bcc Fe in Im-3m, +2.25% uniaxial strain along [110]; LDA; net magnetic moment μ: 2.0 Bohr magnetons per atom [lab value: unstrained Fe (Im-3m): saturation moment per atom = 2.22 μB (magnetization)]
W4Nb3 in Cm, +1.5% shear strain between [010] and [001]; PBE (remark: doubtful: the differences between the cells may be largely numerical noise or rounding); density of states N(E) averaged over approximately EF ± 0.2 eV: 0.547 states/eV per atom
ordered In0.5Ga0.5S in R3m; GW (G0W0 from PBE); calculated bandgap: 1.9 eV
Mn2SrO4 in C2/c; PBE; cell volume per atom: 13 Å^3/atom
ordered Sn0.5Si0.5O2 in C2; PBEsol+D3(BJ) (remark: doubtful); harmonic mean of the directional hole effective masses: 5.267 m₀
Au; EAM (force field); cell volume per atom: 17 Å^3/atom [lab value: volume = 16.88 Å³/atom (293 K, diffraction)]
ordered Ge1.5Si1.5N4 in P-6, +3% uniaxial strain along [0001]; PBE+D3(BJ); harmonic mean of the directional hole effective masses: 1.152 m₀
chalcopyrite InAgSe2 in I-42d; LDA; cell volume per atom: 27 Å^3/atom [lab value: volume = 27.27 Å³/atom (diffraction)]
Os2ZrMgC4 in P4mm, -2% biaxial strain in the (110) plane; PBE; relative change in the (110) interplanar spacing: 2.312 %
HfSSe in P3m1, +1.5% uniaxial strain along [1-100], other dimensions held; HSE06@PBE; calculated bandgap: 1.4 eV
GeSi5 in P3m1, +1% biaxial strain in the (0001) plane; Tersoff (force field); elastic strain energy: 2.647 meV/atom; average in-plane stress (tensile positive): 2.044 GPa
AuCrS2 in P-3m1; MACE-MPA-0 (machine-learned potential) (remark: without LO-TO splitting); highest-frequency Γ mode without LO–TO splitting: 260 cm-1
Fe2CoMn in Imm2; PBE (remark: doubtful); cell volume per atom: 10 Å^3/atom
AgYO2 in P63/mmc, +1.2% biaxial strain in the (0001) plane; HSE06@PBE; calculated minimum vertical band gap: 4.279 eV
ordered Cd0.5Hg0.25Zn0.25S in P3m1; Stillinger-Weber (force field); cell volume per atom: 24 Å^3/atom
B1-MoN in Fm-3m; PBE+D2 (remark: doubtful: it includes the strain energy of another functional's geometry); ΔHf: -0.2 eV/atom [lab value: MoN (phase not stated): formation enthalpy = -17 kcal/mol, or -0.369 eV/atom]